compound, space group, system, functional, remark, result, lab value
MgAl6GeP8, "Pmn21, No. 31", (100) face, DFT-r2SCAN, -, γ_surf 0.88 J m-2, -
Be4SeS3, "Pmn21, No. 31", -, DFT-r2SCAN, -, net magnetization 0.00 μB/atom, -
δ-titanium(III) nitride, -, hydrogen in an interstitial position (H_i), DFT-r2SCAN, -, single-atom hydrogen binding energy in the host -2.44 eV; ΔV on adding one H atom 2.8 Å3; Δμ_tot of the cell upon incorporation of a single H atom 0.00 μ_B, -
La12Ta3ReO28, "Pm, No. 6", -, r2SCANh, -, theoretical band gap with SOC 1.46 eV; crystal density 7.16 g/cm³; decomposition energy ΔEd (compound minus competing phases) 5 meV/atom, -
HfZrSi2O8, "I-4m2, No. 119", -, DFT-r2SCAN, -, V/N 10.9 Å^3/atom, -
Al10C3N6, R3m, -, DFT-r2SCAN, -, bulk modulus B 191 GPa, -
BiVO5, C2/c, -, r2SCAN+U, -, formation enthalpy -1.57 eV/atom, -
LaPd3Si, "Imma, No. 74", -, DFT-r2SCAN, -, net magnetization 0.00 μB/atom, -
Ag2HgGeSe3S, "Cm, No. 8", (11-1) face, r2SCAN+rVV10, perhaps lowered by a distortion, γ_surf 0.41 J m-2, -
Li5Au6Al, "P2/m, No. 10", -, DFT-r2SCAN, -, G-modulus 23 GPa; modulus of elasticity 61 GPa, -
NiV2O6, P2/m, -, r2SCAN+U, -, formation enthalpy -2.09 eV/atom, -
Mn3Fe9Si4, "Amm2, No. 38", (100) face, DFT-r2SCAN, -, γ_surf 2.02 J m-2, -
CsCdAs, "P63/mmc, No. 194", -, DFT-r2SCAN, -, V/N 35.2 Å^3/atom, -
Pd13Si2, "P-1, No. 2", -, DFT-r2SCAN, -, net magnetization 0.00 μB/atom, -
Rb4Bi2Si2O7(CO3)2, "C2, No. 5", -, r2SCAN+rVV10, -, crystal density 4.95 g/cm³; decomposition energy ΔEd (compound minus competing phases) 13 meV/atom; atomisation energy per atom 5.15 eV/atom, -
Ga3SbAs2, "Cmc21, No. 36", -, DFT-r2SCAN, -, net magnetization 0.00 μB/atom, -
Hg3BeS4, I-42m, -, DFT-r2SCAN, -, V/N 22.4 Å^3/atom, -
Ca2WTeO8, "P2/c, No. 13", -, DFT-r2SCAN, -, net magnetization 0.00 μB/atom, -
ZnInO(PO4), "Pnma, No. 62", -, DFT-HSE06, -, theoretical band gap 4.68 eV, -
CsBaCaH3S, "P4/nmm, No. 129", -, DFT-r2SCAN, -, formation enthalpy -0.88 eV/atom, -
YCu2, "P6/mmm, No. 191", (10-11) face, DFT-r2SCAN, "on (10−11), next to Cu and Y", r2SCAN dissociative adsorption energy of CH4 (adjacent fragments) -0.53 eV, -
LaNi2Al3, P6/mmm, -, DFT-r2SCAN, -, crystal density 5.55 g/cm³; decomposition energy ΔEd (compound minus competing phases) 61 meV/atom; atomisation energy per atom 4.60 eV/atom; total density of states (TDOS) at EF 0.60 per eV per atom, -
Co2Rh, "C2/m, No. 12", (001) face, DFT-r2SCAN, -, γ_surf 2.33 J m-2, -
Mo (molybdenum), "Im-3m, No. 229", (100) face, DFT-r2SCAN, -, work function Φ 3.06 eV, "work function = 4.53 eV (bcc, (100) face, mean of 4 values, photoemission)"
GaNbSi22O48, P1, -, "derived from HSE06, and from the study of self-trapping (r2SCAN+rVV10, with the carrier's self-interaction removed), with any spin-orbit correction", -, theoretical Eg (incl. any SOC shift) − STH level depth 3.32 eV, -
In2W2O7, Pbam, -, DFT-r2SCAN, -, theoretical band gap 0.82 eV, -
Cu2GaS3, "Cc, No. 9", -, DFT-r2SCAN, -, bulk modulus B 85 GPa, -
Ti8O15, "P-1, No. 2", -, DFT-r2SCAN, -, V/N 10.5 Å^3/atom, volume = 10.52 Å³/atom (diffraction)
Ag3Ga2Te5, C2, "(20-1) surface, slab: large", DFT-r2SCAN, -, ΔE_ads(COOH) at the r²SCAN level -0.80 eV; ΔE_ads(HCOO) at the r²SCAN level -0.66 eV; r2SCAN adsorption energy difference (COOH minus HCOO) -0.14 eV, -
Rh2ZnTe, Fm-3m, -, r2SCAN+rVV10, -, crystal density 10.76 g/cm³; decomposition energy ΔEd (compound minus competing phases) 271 meV/atom; atomisation energy per atom 4.11 eV/atom; total density of states (TDOS) at EF 0.88 per eV per atom, -
BaLa6O4(PO4)4, "P-1, No. 2", -, DFT-HSE06, -, high-frequency relative permittivity 3.23; lowest optical phonon frequency at Γ 66 1/cm; highest zone-centre vibrational frequency including the LO shift 1167 1/cm, -
Mo4Ge3Si5, "P4/nmm, No. 129", -, DFT-r2SCAN, -, crystal density 7.34 g/cm³; decomposition energy ΔEd (compound minus competing phases) 34 meV/atom; atomisation energy per atom 5.11 eV/atom; total density of states (TDOS) at EF 0.07 per eV per atom, -